MgAg2Al2 [C2/m], at 3 GPa
functional: SCAN+rVV10
average volume per atom: 16.5 Å³/atom

ordered CaTiSn0.5Si0.5O5 [C2]
functional: r²SCAN
average volume per atom: 12.4 Å³/atom

Cu3PS4 [Pmn21], ε_biax = -1.5% in the (010) plane
functional: r2SCAN+D3(BJ)
average volume per atom: 16.6 Å³/atom
measured: unstrained Cu3PS4 (Pmn21): volume = 17.52 Å³/atom (diffraction)

HfPt3S8 [P-3m1], +3% biaxial strain in the (0001) plane
functional: MACE-MPA-0+D3(BJ) (machine-learned potential)
average volume per atom: 19.4 Å³/atom